- KAgPtF6 in No. 163: r2SCAN volume 15.1 Å³/atom
- squaric acid (C4H2O4): r2SCAN+rVV10 volume 9.3 Å³/atom
- Rb2Au2TiS4 in No. 132: r2SCAN+rVV10 volume 24.9 Å³/atom
- C6H8N10 in No. 14: r2SCAN+rVV10 volume 9.4 Å³/atom [experiment: volume 9.92 Å³/atom (100 K, diffraction)]
- Rb2Na2HgAs2 in No. 166: r2SCAN+rVV10 volume 34.9 Å³/atom
- Sr2Pb2DyCu3O8 in No. 123: r2SCAN+U volume 14.3 Å³/atom
- K2Tl(CO3)2 in No. 12: r2SCAN volume 14.6 Å³/atom
- Mg4IrAu2 in No. 166: r2SCAN volume 18.2 Å³/atom
- Li2Pd(OH)6·2H2O in P21/c: r2SCAN+rVV10 volume 7.4 Å³/atom
- ScRhPtSn in No. 216: r2SCAN volume 17.0 Å³/atom
- Ca2Mg3Sn4 in No. 64: r2SCAN volume 26.3 Å³/atom
- Ca6PtAs2 in No. 189: r2SCAN+rVV10 volume 26.3 Å³/atom
- Fe2CoAl in No. 71: r2SCAN volume 11.9 Å³/atom
- YSc3Cu2 in No. 26: r2SCAN volume 21.4 Å³/atom
- CaRhBi2 in No. 63: r2SCAN+rVV10 volume 24.7 Å³/atom
- Ba4MnSn3O12 in Im-3m: r2SCAN+U volume 13.6 Å³/atom
- HfFeIn5 in No. 123: r2SCAN volume 21.4 Å³/atom
- CaMnRhP2 in I-4m2: r2SCAN volume 15.9 Å³/atom
- Cs2Zn3NpF12 in R-3m: r2SCAN+U volume 17.4 Å³/atom
- Tl2B2Se7 in No. 15: r2SCAN+rVV10 volume 25.5 Å³/atom [experiment: volume 25.43 Å³/atom (diffraction)]
- C7H12N6 in No. 2: r2SCAN+rVV10 volume 7.8 Å³/atom
- TiFe3Si2 in No. 164: r2SCAN volume 10.9 Å³/atom
- Fe3NiSi in No. 198: r2SCAN volume 11.6 Å³/atom
- LaRuAl4Ge2 in No. 123: r2SCAN volume 18.8 Å³/atom